Crystal & Space group & System & Theory & Remark & Result & experiment \\
\hline
body-centered cubic Ni & - & - & LDA & - & electronic DOS in a window of about ±0.2 eV centered on the Fermi energy 1.845 states/eV per atom; mean Fermi velocity ⟨v$_F$⟩ 2.609 10⁵ m/s; near-E$_F$ spin polarization -39.81 %; maximum site-projected spin moment 0.409 μB & Ni (Fm-3m): ordered moment 0.62 μB (for Ni, neutron scattering) \\
ordered Mg$_{0.5}$Cd$_{0.5}$Ga$_2$O$_4$ & F-43m & -2% (001) biaxial strain & PBE & - & density 5.728 g/cm³; mean nearest-neighbour (NN) spacing 2.016 angstrom; minimum first-shell distance around Mg 2.026 angstrom; maximum distance from Mg to its first-shell neighbors 2.026 angstrom; strain perpendicular to the (001) plane 2.634 % & - \\
Ge$_2$Sb$_2$Se$_5$ & Cm & - & mBJ+SOC & doubtful: the gap is so narrow that the bands may be crossed or inverted & calculated E$_g$^dir 0.218 eV & - \\
YInGa$_2$N$_4$ & Cm & - & r2SCAN & - & mean atomic volume 11.9 A^3/atom & - \\
L10 FeNi & P4/mmm & +1% (001) biaxial strain & PBEsol & - & net spin moment 1.60 μB per atom & unstrained Fe0.5Ni0.5 (alloy, Fm-3m): saturation moment per atom 1.65 μB (magnetisation) \\
CdPSe$_3$ & - & 2D slab & r2SCAN & doubtful; without LO-TO splitting & highest phonon wavenumber at q = 0 (without LO–TO splitting) 465 1/cm & - \\
ordered W$_{0.5}$Mo$_{0.5}$S$_{1.5}$Se$_{0.5}$ & - & 2D slab & WC & doubtful & ionization potential (IP) 5.89 eV & - \\
ordered Hf$_{0.5}$Zr$_{0.5}$Si$_{0.5}$Ge$_{0.5}$ & Pm & - & PBEsol & - & mean atomic volume 17.5 A^3/atom & - \\
ordered Ga$_{2.5}$Al$_{0.5}$N$_2$As & P3m1 & - & PET-MAD-S 1.6 (machine-learned potential) & - & lowest zone-center optical phonon frequency (negative if imaginary) 46.80 1/cm & - \\
Mg$_2$AsF & R3m & - & LDA & doubtful & lowest zone-center optical phonon frequency (negative if imaginary) -109.0 1/cm & - \\
Li$_2$VSe$_2$ & P-4m2 & magnetic moments reversed on every other (001) plane & PBEsol & - & density 3.601 g/cm³; mean nearest-neighbour (NN) spacing 2.525 angstrom & - \\
Ba$_2$YCu$_3$O$_8$ & P4/mmm & +0.75% (100) biaxial strain & r2SCAN & - & mean atomic volume 12.4 A^3/atom & - \\
InP & - & applied [110]–[001] shear of +3.6% & GW (G0W0@PBE) & - & calculated band gap 0.89 eV & unstrained InP (sphalerite, F-43m): band gap 1.3 eV \\
α-quartz GeO$_2$ & - & +2.4% (0001) biaxial strain & LDA & - & E(ε) − E(0) 2.724 meV/atom; avg. in-plane stress (+ = tension) 1.590 GPa & - \\
SnCSi$_2$O$_8$ & P3m1 & - & SevenNet-l3i5 (machine-learned potential) & - & formation energy from the elements -1.84 eV atom⁻¹ & - \\
HfZrN2 & P4/mmm & - & PBE & - & mean atomic volume 12.0 A^3/atom & - \\